Computed values

## NiO [Fm-3m]
optB88-vdW results
remark: doubtful
atomic volume: 9.0 Å³/atom
experiment: volume 9.08 Å³/atom (diffraction)